DFT results

When CdSc2SnO6 (R3, No. 146) ([0001] axis strained uniaxially by +1%) is calculated with PBEsol, the calculated minimum vertical band gap is 2.635 eV.

We ran HSE06 on MnRhCoGe (F-43m, No. 216) and found that its net spin moment is 1.32 μ_B/atom. In experiments on it, the saturation moment per atom is 1.225 μB (LiMgPdSn-type (Y-type) cubic Heusler, 5 K, vibrating sample magnetometry up to 50 kOe).

We ran r2SCAN+D3(BJ) on SiHBr3 (P6_3, No. 173) (pressurized to 2 GPa) and found that its min. optical phonon freq. at Γ (imag. as negative) is 49.44 cm-1.

We ran G0W0+BSE on C8H7NO2 (P2_1, No. 4) and found that its lowest direct exciton binding energy is 2.400 eV and its excitation energy of the lowest-lying bright excitonic state is 3.662 eV.